Calculated properties

When monoclinic intermetallic ScZr₂Au₆(010) (C2/m) (7.7 Å film) is calculated with r2SCAN+SOC, the work function φ is 4.45 eV. When tetragonal intermetallic W₂IrRhNi₈ (P4̄m2) is calculated with PBEsol, the atomic volume is 11.5 Å³ per atom. When K2TlFeO4 (I-4) is calculated with r2SCAN (remark: not the ground state), the magnetic moment is 0.62 μB per atom. When a film, in (110) orientation, of intermetallic Ta₅Mo₄Co (about 9 Å thick, with Ru for the outermost Co) is calculated with HSE06 (remark: doubtful), the work function φ is 4.77 eV. When orthorhombic intermetallic Ti₂V₁₀CrMo₃ (Pmmm) is calculated with PET-OMat-S (machine-learned potential), the atomic volume is 14.1 Å³ per atom. When monoclinic intermetallic NiTi(001) (P2₁/m) (18.6 Å film) is calculated with PBEsol, the work function φ is 3.95 eV. When a Pb-on-Si substitution (PbSi) in tetragonal cobalt zirconium silicide Co₂ZrSi₂ (I4/mmm) (1 in 10) is calculated with r2SCAN+SOC, the near-Fermi-level density of states (DOS, window half-width ≈ 0.4 eV) is 0.550 states/eV per atom. When a Cr-on-Cu substitution (CrCu) in orthorhombic MgCu₂SiS₄ (Pmn2₁) (1 in 8) is calculated with r2SCAN, the energy of substitution is 0.39 eV. When an As-on-Si substitution (AsSi) in trigonal Sn₃Ge₈Si (P3m1) (1 in 4) is calculated with PBEsol+D3(BJ) (remark: doubtful: the moment doesn't fit the electron count, so bands are partly filled on this k-mesh), the total spin magnetic moment of the cell is 0.723 μ_B and the highest spin moment of any atom is 0.044 μ_B. Experiment gives MnRhAs (P-62m) a bulk modulus of 117.2 GPa (high-pressure X-ray diffraction). We ran PBEsol on hexagonal manganese rhodium arsenide MnRhAs (P6₃mc) and found that its compression modulus is 154 GPa. When a neutral Pt-site vacancy (VPt) (site 1 of 4) in tetragonal intermetallic Mn₂Pt₉Pd (P4/mmm) (48-atom cell, from the pure elements) is calculated with r2SCAN, the defect formation enthalpy ΔH_f is 1.46 eV. We ran MACE-MPA-0 (machine-learned potential) on a neutral C-site vacancy (v_C) (site 1 of 3) in tetragonal Ti₃V₃C₅N (P4/mmm) (48-atom cell, from the pure elements) and found that its defect formation enthalpy ΔH_f is 0.12 eV. When a neutral P-site vacancy (VP) (site 4 of 4) in trigonal hafnium zirconium phosphide HfZr₃P₄ (P3m1) (32-atom cell, from the pure elements) is calculated with r2SCAN, the defect formation enthalpy ΔH_f is 4.17 eV. When tetragonal strontium iridium silicide SrIrSi(100) (P4/nmm) (8.2 Å film) is calculated with r2SCAN, the work function φ is 3.21 eV. When Sn4Se3SC4N4F4 (Pm) is calculated with rev-vdW-DF2, the heat of formation is -0.58 eV/atom. When the (11-20) surface of ScSH (P-6m2) (3.5 Å film) is calculated with HSE06, the surface energy is 0.75 J/m2.